{"formula": "tetradymite-type Sb₂SeTe₂", "case": "Ag incorporated on the Sb sublattice, 1 out of 14", "xc": "r2SCAN+D3(BJ)", "calculated widest gap near the Fermi level [eV]": 0.394, "calculated gap between filled and empty levels [eV]": 0.000, "expt.": "undoped Sb2SeTe2 (R-3m): band gap = 0.34 eV (296 K, optical transmission)"}
{"formula": "Ba6Ni2SiO7", "sg": "P1", "case": "middle pair", "xc": "r2SCAN0", "calculated widest gap near the Fermi level [eV]": 1.988, "calculated gap between filled and empty levels [eV]": 1.988, "net spin moment of the cell [μB]": 6, "largest spin moment on one atom [μB]": 1.640}